DFT results

Calculations on Ca3 Se1 Te2 (P-6m2, #187) with PBEsol yield a bulk modulus B of 43 GPa. Calculations on A-type yttrium oxide (P-3m1, #164) with MACE-MPA-0 (machine-learned potential) yield a bulk modulus B of 143 GPa. Experimentally, Y2O3 (Ia-3) has a bulk modulus of 148.9 GPa (polycrystal, 99.7% dense, ultrasonic). With Stillinger-Weber (force field), we obtain for Hg5 S4 Se1 (I-4m2, #119) a bulk modulus B of 65 GPa. With optB88-vdW, we obtain for magnesium metastannate (MgSnO3) (Pm-3m, #221) a bulk modulus B of 143 GPa. With LDA, we obtain for C3 Hf1 Ta2 (Immm, #71) a bulk modulus B of 328 GPa. Calculations on Ag (Fm-3m) with LDA yield a bulk modulus B of 137 GPa. Experimentally, it has a bulk modulus of 105 GPa (adiabatic). Calculations on Mn5Co4Pd (P4/mmm) with PET-OMat-S (machine-learned potential) yield a bulk modulus B of 189 GPa. Calculations on Ge2 Hf1 O8 Zr1 (I-4, #82) with MACE-MPA-0+D3(BJ) (machine-learned potential) yield a bulk modulus B of 220 GPa.